{"formula": "cubic V₂MoRh", "sg": "#225", "xc": "PET-OMat-S (machine-learned potential)", "K_0 [GPa]": 213}
{"formula": "tetragonal SrMnGe", "sg": "#129", "case": "+1% uniaxial strain along [001]", "xc": "PBEsol", "a-axis lattice constant [angstrom]": 3.965, "lattice parameter c [angstrom]": 9.127, "ρ [g/cm^3]": 4.981, "mean nearest-neighbour (NN) spacing [angstrom]": 2.663, "smallest first-neighbour distance of germanium [angstrom]": 2.419, "longest Ge–X distance (X = first-shell neighbor) [angstrom]": 2.419, "lab value": "unstrained SrMnGe (P4/nmm): a = 4.381 Å (powder, neutron diffraction at low temperature)"}